We ran HSE06 on stannite-type copper zinc germanium selenide and found that its calculated smallest valence-to-conduction band separation at the same k-point is 0.81 eV, its calculated Eg^SOC is 0.72 eV and its calculated direct band gap with SOC is 0.72 eV. Experimentally, Cu2ZnGeSe4 (tetragonal) has a band gap of 1.63 eV. Experimentally, Cu2ZnGeSe4 (I-4) has a band gap of 1.38 eV (powder, diffuse reflectance).
When Li2ZnCl4 (lithium tetrachlorozincate) (space group Fd-3m) is calculated with HSE06, the calculated smallest valence-to-conduction band separation at the same k-point is 5.82 eV and the calculated Eg^SOC is 5.79 eV.
When KTlMgF4 (space group I4mm) is calculated with HSE06, the calculated smallest valence-to-conduction band separation at the same k-point is 5.13 eV, the calculated Eg^SOC is 4.88 eV and the calculated direct band gap with SOC is 4.88 eV.
We ran HSE06 on FeP2O6 (space group C2/c) and found that its calculated smallest valence-to-conduction band separation at the same k-point is 3.97 eV.
We ran HSE06 on SrV2O9P2 (space group Pnma) and found that its calculated smallest valence-to-conduction band separation at the same k-point is 2.43 eV.
We ran HSE06 on WMoSe2S2 (space group P-6m2) and found that its calculated smallest valence-to-conduction band separation at the same k-point is 1.47 eV, its calculated Eg^SOC is 1.22 eV and its calculated direct band gap with SOC is 1.32 eV. In experiments on WMoSe2S2 (alloy, P63/mmc), the optical gap is 1.74 eV (nanostructure, UV-Vis absorbance).
When Ca9B2C4Cl8 (space group Cmcm) is calculated with HSE06, the calculated smallest valence-to-conduction band separation at the same k-point is 2.20 eV and the calculated Eg^SOC is 2.15 eV.
We ran HSE06 on TaAg2SbO6 (space group Fm-3m) and found that its calculated smallest valence-to-conduction band separation at the same k-point is 3.85 eV, its calculated Eg^SOC is 3.46 eV and its calculated direct band gap with SOC is 3.85 eV.
When C18H42B20 (space group P-1) is calculated with r2SCAN+rVV10, the calculated smallest valence-to-conduction band separation at the same k-point is 4.86 eV.
We ran HSE06 on DyCa3As3 (space group Cc) (remark: 4f levels left out) and found that its calculated smallest valence-to-conduction band separation at the same k-point is 1.66 eV.
When InSiSe3 (space group P-31m) is calculated with HSE06, the calculated smallest valence-to-conduction band separation at the same k-point is 2.11 eV and the calculated Eg^SOC is 1.62 eV.
When V6Cu7O19 (space group P-1) is calculated with HSE06, the calculated smallest valence-to-conduction band separation at the same k-point is 1.69 eV.